Simulation summary

CsCl (caesium chloride) [F4̄3m]
functional: GW (G0W0@PBE)
calculated E_g^dir: 7.505 eV
lab value: CsCl (Pm-3m): band gap 8.3 eV

Ti₂Si₃C₅ [P3m1], pressure: 5 GPa
functional: DFT-PBE
calculated E_g^dir: 1.208 eV

HfZrSe4 [P-4m2]
functional: GW (G0W0@PBE)
calculated E_g^dir: 0.853 eV

In₃GaSe₃S [P3m1]
functional: GLLB-SC
calculated E_g^dir: 1.073 eV

ZnSe (zinc monoselenide) [P6₃mc], fixed ZnS cell
functional: PBE+D3(BJ)
calculated E_g^dir: 1.772 eV
lab value: unstrained ZnSe (F-43m): band gap 2.7 eV (bulk)

cubic lanthanum aluminium oxide [Pm3̄m]
functional: MS2
calculated E_g^dir: 3.825 eV
lab value: LaAlO3 (R-3c): band gap 5.6 eV (single crystal, optical measurement)

WMoSe4 [P-6m2]
functional: DFT (LDA)
calculated E_g^dir: 1.390 eV
lab value: WMoSe4 (alloy, P63/mmc): smallest direct gap 1.6 eV (80 K, reflectance)

MgS [F-43m], +1.5% uniaxial strain along [111], other dimensions held
functional: WC
calculated E_g^dir: 3.174 eV

HfTiS₆, freestanding sheet, biaxial strain ε_∥ = -1%
functional: hybrid DFT (HSE06)
calculated E_g^dir: 1.397 eV

Ba3SeTe2 [P-6m2]
functional: DFT (LDA)
calculated E_g^dir: 1.968 eV

BeTeO4 [I-4], +1.8% shear strain between [100] and [001]
functional: HSE06@PBE
calculated E_g^dir: 4.928 eV

Ag₂Na₂Cl₃Br [Pmm2], biaxially strained by +0.8% in the (001) plane
functional: DFT-PBE
calculated E_g^dir: 2.259 eV

Zn₂SiO₄ (zinc orthosilicate) [Pbam]
functional: HSE06@PBE
calculated E_g^dir: 4.240 eV
lab value: Zn2SiO4 (willemite, R-3): band gap 5.4 eV

HfSn3O8 [Cmmm], at 4.5 GPa
functional: SCAN
calculated E_g^dir: 1.767 eV

ZnN₄H₈Br₂ [C2/m], +2% biaxial (001) strain at constant perpendicular cell length
functional: DFT (LDA)
calculated E_g^dir: 4.256 eV

Ga₂AlSb₃ [Imm2]
functional: PBE0@PBE
calculated E_g^dir: 1.397 eV

InGaS₂ [P3m1]
functional: SCAN
calculated E_g^dir: 1.372 eV

MgH₂ (magnesium dihydride) [Imma], starting from the Imma phase
functional: PBE0+D3(BJ)
calculated E_g^dir: 4.782 eV

Ba₄HfZr₃O₁₂ [Im3̄m], biaxially strained by -2% in the (001) plane
functional: HSE06@PBE
calculated E_g^dir: 5.190 eV

TiSi₂O₆ [C222], -0.8% strain applied along the [010] axis
functional: HSEsol
calculated E_g^dir: 5.945 eV

K₃Li₃PAs [R3m], biaxially strained by +1.6% in the (0001) plane
functional: HSE06@PBE
calculated E_g^dir: 1.872 eV

GeSiO₄ [C222₁], +2% strain applied along the [001] axis
functional: DFT-PBE
calculated E_g^dir: 4.192 eV

CdCl₂ (cadmium dichloride) [R3̄m], biaxially strained by +2% in the (0001) plane
functional: GW (G0W0@PBE)
calculated E_g^dir: 5.327 eV
lab value: unstrained CdCl2 (R-3m): band gap 6.4 eV (single crystal, near-normal-incidence reflectance)

Zr₅S₉Se [P3m1], fixed Sn₅S₉Se cell
functional: HSE06@PBE
calculated E_g^dir: 2.098 eV

Pb₂ZrTiO₆ (lead zirconate titanate 50/50) [P4/mmm]
functional: DFT-PBE
calculated E_g^dir: 2.287 eV

YSc₂Ga₂N₅ [Immm]
functional: rev-vdW-DF2
calculated E_g^dir: 0.947 eV

CuAlTi₂O₆ [R3], -3% strain applied along the [11̄00] axis
functional: DFT-PBE
calculated E_g^dir: 1.010 eV

ScTlS₂ [P6₃/mmc], under +3.6% shear between [0001] and [11̄00]
functional: hybrid DFT (HSE06)
calculated E_g^dir: 2.671 eV

HfO2 [P42/nmc]
functional: DFT-PBEsol
calculated E_g^dir: 4.676 eV
lab value: HfO2 (monoclinic, P21/c): smallest direct gap 5.61 eV (powder, 300 K, diffuse reflectance)

wurtzite gallium monoarsenide [P6₃mc]
functional: DFT-PBE
calculated E_g^dir: 0.147 eV
lab value: GaAs (F-43m): band gap 1.43 eV (bulk)

Sc₂SeTe₂, freestanding sheet
functional: DFT-PBE
calculated E_g^dir: 1.081 eV

Li₃AgCl₃Br [I4mm], -2% strain applied along the [110] axis
functional: DFT-PBE
calculated E_g^dir: 3.243 eV